Calculated properties

Formula & Space group & Case & Functional & Calculated largest energy gap near the Fermi level [eV] & Calculated E$_{gap}$ (HOMO-LUMO) [eV] & experiment \\
\hline
barium zirconium oxide (BaZrO$_{3}$) & I4/mcm & N atom occupying an O lattice site (NO) (6-fold site), 16.7% N doping & TPSS & 1.731 & 0.000 & undoped BaZrO3 (Pm-3m): band gap 4.97 eV (powder, 295 K, diffuse reflectance) \\
otavite (cadmium(II) carbonate) & - & B atom occupying a C lattice site (BC), 12.5% B doping & LDA & 2.522 & 0.000 & - \\
TiSnF$_{8}$ & Cmmm & - & PBE+D3(BJ) & 3.642 & 3.642 & - \\
Li2TaNbO6 & R3 & neutral Li-on-Nb antisite, 40-atom cell & PBE & 2.599 & 0.000 & - \\
BiSbTe$_{3}$ & - & Pb atom occupying a Sb lattice site (PbSb) in a sheet, +3% in-plane biaxial strain, 14.3% Pb doping & PBEsol & 0.590 & 0.000 & - \\
ordered Hf$_{0.5}$Ti$_{0.5}$S$_{2}$ & Cmmm & - & HSE06 & 0.625 & 0.625 & - \\
CsLuAsBr & P-6m2 & - & B3LYP & 2.087 & 2.087 & - \\
Zn4S2SeTe & R3m & - & PBE & 0.240 & 0.240 & - \\
RbO$_{3}$Cl & R3m & - & PBE0@PBE & 7.755 & 7.755 & - \\
Ge3Si3N8 & Pm & - & HSE06 & 4.643 & 4.643 & - \\
ordered Ge$_{0.125}$Si$_{0.875}$ & R3m & P atom occupying a Ge lattice site (PGe), substitution level 1/4 & LDA & 0.319 & 0.000 & - \\
Sn2SeS3 & - & sheet & HSE06 & 1.976 & 1.976 & - \\